Task: estimate the SCAN result for a neutral Al-on-Mn antisite in TaVMn2Ir2Al2 in P-4m2 (32-atom cell, from the pure elements) (remark: doubtful: it includes the strain energy of another functional's geometry).
Answer: formation energy 1.17 eV

Task: estimate the DFT-HSE06 result for substitutional Zn on the W site (Zn_W) in χ-WCo3 (16.7% Zn substitution).
Answer: average DOS within approximately ±0.4 eV of the Fermi level 0.366 states/eV per atom, DOS spin polarization near E_F 24.66 %, net spin magnetization integrated over the cell 18.4 Bohr magnetons and largest atomic spin magnetic moment 1.488 Bohr magnetons

Q: What does PET-OMAD-S+D3(BJ) (machine-learned potential) give for CaMg2PBi in #156?
A: The stiffness matrix element C44 is 40.72 GPa, the ν_H is 0.237, the polycrystalline longitudinal elastic wave velocity v_l is 4.504 km/s, the polycrystalline transverse sound velocity is 2.644 km/s and the elastic Debye temperature θ_D is 302.9 K.

Q: What does DFT-r2SCAN give for LuTaN2O in #69?
A: The crystal density is 11.02 g cm⁻³, the average nearest-neighbour interatomic distance is 2.094 Å, the length of lattice vector a is 7.666 Å, the b lattice parameter is 7.734 Å, the unit cell dimension c is 8.133 Å and the mean bond length at the Lu site for 8-fold coordination is 2.561 Å.

Q: What does DFT-HSE06 give for a neutral vacant Na site (Va_Na) in FrNa2SbS4 in #121 (32-atom supercell)?
A: The calculated largest gap near E_F is 3.242 eV, the calculated gap between the highest occupied and lowest unoccupied levels is 0.000 eV, the net spin magnetization integrated over the cell is 1 Bohr magnetons and the largest atomic spin magnetic moment is 0.113 Bohr magnetons.

Q: What does DFT-HSE06 give for the (110) surface of Fe5Co4Ni in P4/m (8.8 Å film) (remark: doubtful: it includes the strain energy of another functional's geometry)?
A: The surface energy γ is 2.66 J m-2.

Task: estimate the PET-OMat-S (machine-learned potential) result for a neutral C vacancy (next to 4 Nb and 2 Ti) in Ti3Nb3C2N4 in Pm (24-atom cell, from the pure elements).
Answer: formation energy 0.44 eV

Q: What does DFT-HSE06 give for NiPd7B4 in #8 (remark: doubtful: it includes the strain energy of another functional's geometry)?
A: The ΔH_mix relative to Pd2B (Pnnm) and Ni2B (Pnnm) is 27.68 meV atom⁻¹.

Q: What does DFT-HSE06 give for Ti2Ru in #63 (remark: doubtful: it includes the strain energy of another functional's geometry)?
A: The formation enthalpy is -0.67 eV/atom.

Q: What does DFT-HSE06 give for the (11-20) surface of Sc4SnBiN2 in P-6m2 (5.0 Å film) (remark: doubtful: it includes the strain energy of another functional's geometry)?
A: The surface energy γ is 1.28 J m-2.

Task: estimate the BEEF-vdW result for Co3Cu3Sn2 in #47.
Answer: average DOS within approximately ±0.4 eV of the Fermi level 0.937 states/eV per atom, DOS spin polarization near E_F -42.12 % and largest atomic spin magnetic moment 0.913 Bohr magnetons

Q: What does HSE06+D3(BJ) give for substitutional P on the Te site (P_Te) (site 2 of 4) in ordered Hf0.5Ti0.5SeTe in #156 (1 out of 12)?
A: The average DOS within approximately ±0.4 eV of the Fermi level is 0.177 states/eV per atom.

Task: estimate the DFT-PBEsol result for the (100) facet of YAg2GaAl in #129 (8.3 Å slab).
Answer: average DOS within approximately ±0.2 eV of the Fermi level 0.655 states/eV per atom

Q: What does AM05 give for the (110) facet of Ba2Hf3O8 in #12 (11.4 Å slab)?
A: The ionization potential (IP) is 4.60 eV.

Q: What does Stillinger-Weber (force field) give for Hg4Zn2Se3Te2S in #8?
A: The polycrystalline transverse sound velocity is 1.601 km/s and the elastic Debye temperature θ_D is 177.9 K.

Task: estimate the HISS result for the (010) facet of Hf3Ti2TaN6 in #12 (14.0 Å slab).
Answer: calculated energy gap 0.00 eV

Q: What does DFT-r2SCAN give for a neutral vacant Cu site (Va_Cu) in TiRhCuSn in #216 (pure-element reservoirs, 32-atom supercell)?
A: The formation energy is -0.39 eV.

Task: estimate the DFT-PBEsol result for the (11-20) facet of Ca2SF2 in #164 (9.7 Å slab).
Answer: calculated direct band gap 3.119 eV

Task: estimate the MVS result for a sheet of NaTaOCl4 in #12 (1 monolayer) (remark: doubtful).
Answer: electron effective mass m* 1.07 m₀

Q: What does DFT-r2SCAN give for the (100) surface of Np in P4/nmm (6.8 Å film)?
A: The average DOS within approximately ±0.2 eV of the Fermi level is 2.623 states/eV per atom.

Task: estimate the DFT-r2SCAN result for Ta3W5C3N5 in #6.
Answer: average DOS within approximately ±0.4 eV of the Fermi level 0.406 states/eV per atom

Q: What does r2SCAN+SOC give for a neutral vacant Al site (Va_Al) (site 1 of 8) in TiW2MoAl12 in #25 (pure-element reservoirs, 32-atom supercell) (remark: doubtful: it includes the strain energy of another functional's geometry)?
A: The formation energy is 0.34 eV.

Task: estimate the DFT-HSE06 result for PbGe8C in Cm.
Answer: calculated energy gap 0.00 eV

Task: estimate the DFT-HSE06 result for ordered BaSb1.5As0.5P in #1.
Answer: volume 30.9 Å³/atom

Task: estimate the PET-OMat-S (machine-learned potential) result for the (100) surface of Fe4Pd4Ni5 in I4/m (14.0 Å film).
Answer: surface energy γ 1.92 J m-2

Q: What does PBEsol+DMFT give for substitutional Bi on the Si site (Bi_Si) (site 2 of 2) in MoSi7C8 in #119 (1 out of 14)?
A: The largest lasting magnetic moment of any d shell in the paramagnetic regime is 1.307 Bohr magnetons and the largest instantaneous d-shell magnetic moment is 2.075 Bohr magnetons.

Task: estimate the DFT-HSE06 result for double perovskite La2NiTiO6.
Answer: volume 12.1 Å³/atom

Q: What does DFT-PBEsol give for Ba2AgZn4Al3 in #115?
A: The average DOS within approximately ±0.4 eV of the Fermi level is 0.533 states/eV per atom.

Q: What does DFT-r2SCAN give for a neutral vacant W site (Va_W) (next to 6 Se) in TaWSSe3 in #156 (pure-element reservoirs, 36-atom supercell) (remark: doubtful: it includes the strain energy of another functional's geometry)?
A: The formation energy is 5.09 eV.

Q: What does SCAN+rVV10 give for zinc cobaltite in #227?
A: The calculated largest gap near E_F is 2.038 eV and the calculated gap between the highest occupied and lowest unoccupied levels is 2.038 eV.
In experiments on ZnCo2O4 (Fd-3m), the optical gap is 2.26 eV (film, optical transmission).

Q: What does DFT-r2SCAN give for LaCu2F6 in #12?
A: The length of lattice vector a is 10.88 Å, the b lattice parameter is 4.073 Å, the unit cell dimension c is 7.442 Å, the crystal density is 4.748 g cm⁻³, the average nearest-neighbour interatomic distance is 2.031 Å and the cell angle beta (conventional cell) is 126.3 °.

Task: estimate the rSCAN result for a sheet of C2N2H5Cl in #36 (2 layers thick) (remark: doubtful).
Answer: ionization potential (IP) 7.76 eV